Computed values

According to HSE06, CoSi (Pnma) (+1% uniaxial strain along [010], other dimensions held) has a lowest optical phonon frequency at Γ (imaginary shown as negative) of -164.5 1/cm.

At the LDA level, gallium monosulfide (R3m, No. 160) ((0001) plane strained biaxially by -1.5%) shows a mean atomic volume of 20.3 Å³/atom. Measurements on unstrained GaS (P63/mmc) find a volume of 21.57 Å³/atom (diffraction).

According to PBEsol, HfPt2O6 (P-31m, No. 162) has a mean atomic volume of 11.2 Å³/atom.

According to r2SCAN, Fr2WOCl5 (I4mm, No. 107) (4 GPa) has a mean atomic volume of 26.0 Å³/atom.

According to GLLB-SC, TiSiC2 (R3m, No. 160) (3 GPa) has a calculated minimum direct band gap of 2.489 eV.

According to PET-OMAD-S (machine-learned potential), Si5C (P-6m2, No. 187) (uniaxially strained by -1% along [1-100]) (remark: without LO-TO splitting) has an ω_max(Γ) of 724 1/cm.

At the r2SCAN level, W3N2 (R-3m, No. 166) shows a density of 16.97 g cm⁻³, an average nearest-neighbor distance of 2.171 Å, an a-axis lattice constant of 2.791 Å, a unit-cell edge length c of 25.23 Å and an average W-site bond length (first coordination sphere) of 2.188 Å.

According to rSCAN, Ge5Si (I-4m2, No. 119) ((001) plane strained biaxially by +0.8%) has a mean atomic volume of 22.6 Å³/atom.